First-principles data

MACE-MPA-0 (machine-learned potential) predicts that TaMo3N4 (P-6m2) has an incompressibility of 392 GPa. DFT (PBEsol) predicts that RbO3Br (R3m) ((0001) in-plane biaxial strain of -1%) has a theoretical direct band gap of 3.647 eV. r2SCAN meta-GGA gives A15 V3Au a calculated density of 10.25 g/cc, a mean nearest-neighbour distance of 2.491 Å, a lattice parameter a of 4.840 Å and an Au-site bond length averaged over the 12 nearest neighbours of 2.706 Å. In the lab, V3Au (Pm-3n) shows a = 4.883 Å (A15). MACE-MPA-0 (machine-learned potential) predicts that MgCN2 (R-3m) (+2.4% biaxial (0001) strain at constant perpendicular cell length) has a total energy per atom referenced to zero strain of 9.470 meV atom⁻¹ and an average in-plane stress (tensile positive) of 5.181 GPa. DFT (PBE) predicts that zinc-blende AlAs ((111) in-plane biaxial strain of +2%) has a volume per atom of 24.3 Å³ per atom. When unstrained AlAs (F-43m) is measured, the volume is 22.67 Å³/atom (diffraction). PET-OMat-S (machine-learned potential) gives NaMgAs (P4/nmm) (-1% biaxial strain in the (001) plane) a total energy per atom referenced to zero strain of 1.009 meV atom⁻¹ and an average in-plane stress (tensile positive) of -0.704 GPa. DFT (PBEsol) predicts that MgAgBi (F-43m) has a lattice parameter a of 6.632 Å, a calculated density of 7.769 g/cc, a mean nearest-neighbour distance of 2.872 Å and a Bi–neighbour distance averaged over the 4 closest atoms of 2.872 Å. DFT (PBEsol) gives scheelite-type BaMoO4 (remark: doubtful) a hole effective mass (harmonic mean over directions) of 3.036 m₀. PET-OMAD-S (machine-learned potential) predicts that Sc2Si (P6_3/mmc) has a lowest q = 0 optical phonon frequency ν_opt (minus sign if imaginary) of 151.7 1/cm. HSE06@PBE predicts that zinc-blende GaP (F-43m) (-0.5% biaxial strain in the (001) plane) has a theoretical electronic band gap of 2.20 eV. Experiment gives GaP (F-43m) a band gap of 2.24 eV (p-type). rev-vdW-DF2 predicts that Ta3InC (Pm-3m) has an average DOS within approximately ±0.2 eV of the Fermi level of 1.397 states/eV per atom, a G_VRH of 2.59 GPa, a Young's modulus (Voigt–Reuss–Hill average) of 7.72 GPa, an elastic modulus C11 of 203.8 GPa, an elastic modulus C12 of 202.2 GPa and an elastic modulus C44 of 5.42 GPa. r2SCAN meta-GGA gives SrMg2N2 (P-3m1) (+1.6% biaxial strain in the (0001) plane) a volume per atom of 14.7 Å³ per atom. DFT-LDA gives Pt2CuAl (P4/mmm) an average DOS within approximately ±0.2 eV of the Fermi level of 0.182 states/eV per atom. PET-OMat-S+D3(BJ) (machine-learned potential) gives Al3P2Sb (I-4m2) ((001) in-plane biaxial strain of +0.8%) an orientation-averaged phonon thermal conductivity at 300 K of 25.09 W/m-K, a κ_ph(300 K) perpendicular to the c axis of 30.13 W/m-K, a c-axis phonon thermal conductivity κ_ph at T = 300 K of 15.01 W/m-K and a mean phonon thermal conductivity κ_ph at 300 K, excluding phonon-isotope scattering of 25.36 W/m-K. PBEsol+D3(BJ) gives wurtzite InN (P6_3mc) (pressure: 5 GPa) a volume per atom of 15.0 Å³ per atom. Experimentally, InN (P63mc) at ambient pressure has a volume of 15.39 Å³/atom (diffraction). DFT (PBEsol) predicts that NaInSe2 (R-3m) ((0001) in-plane biaxial strain of +1.2%) has an incompressibility of 39 GPa. r2SCAN meta-GGA gives CdPbSe2 (P-4m2) a theoretical electronic band gap of 1.06 eV. r2SCAN meta-GGA predicts that rock-salt LaS (Fm-3m) has a volume per atom of 25.5 Å³ per atom. In the lab, LaS (Fm-3m) shows a volume of 25.08 Å³/atom (diffraction). DFT (PBE) predicts that zinc-blende CdS has an electron band mass of 0.12 m₀. In the lab, CdS (P63mc) shows an electron mass of 0.2 m_e (300 K). PET-MAD-S 1.6 (machine-learned potential) gives Ti2VCN2 (I4/mmm) a G_VRH of 150.9 GPa, a Young's modulus (Voigt–Reuss–Hill average) of 377.8 GPa, an elastic modulus C11 of 484.6 GPa, an elastic modulus C12 of 209.6 GPa, an elastic modulus C13 of 104.9 GPa and an elastic modulus C33 of 483.3 GPa. MACE-MPA-0 (machine-learned potential) predicts that TiNbC2 (P-3m1) has a lowest q = 0 optical phonon frequency ν_opt (minus sign if imaginary) of 84.59 1/cm. GW (G₀W₀@PBE) predicts that ZnTe (F-43m) has a theoretical electronic band gap of 2.28 eV. As measured, it has a band gap of 2.39 eV (2 K). DFT (PBEsol) predicts that KTcSe4 (I4_1/a) has a theoretical electronic band gap of 0.00 eV. PET-OMat-S (machine-learned potential) predicts that YMgGe (P6_3/mmc) has a lowest q = 0 optical phonon frequency ν_opt (minus sign if imaginary) of 55.29 1/cm.